Within PBEsol, anatase (TiO2) (under +3.38% shear between [001] and [100]) is found to have a calculated E_g of 2.1 eV. When unstrained TiO2 (anatase, I41/amd) is measured, the band gap is 3.2 eV.
BiAu2AgBa4 (R3m) (R3m ordering, 75% unlike pairs) was studied in r2SCAN+SOC, where its calculated E_g equals 0.0 eV.
Within WC, In3BAs2Sb2 (Pmm2) is found to have a calculated E_g of 0.0 eV.
Within AM05, Cu6Si2O7 (P2/c) is found to have a calculated E_g of 0.3 eV.
C16Co2F24S8 (P-1) was studied in rVV10, where its calculated E_g equals 0.6 eV.
rock-salt ZnO (Fm-3m) was studied in HSEsol, where its calculated E_g equals 2.6 eV. Measurements on ZnO (wurtzite, P63mc) find a band gap of 3.37 eV.
Ag2Pd5Te (I4mm) was studied in optB88-vdW, where its calculated E_g equals 0.0 eV.
BiSc2Y2Te3 (Cmmm) was studied in vdW-DF-cx, where its calculated E_g equals 0.0 eV.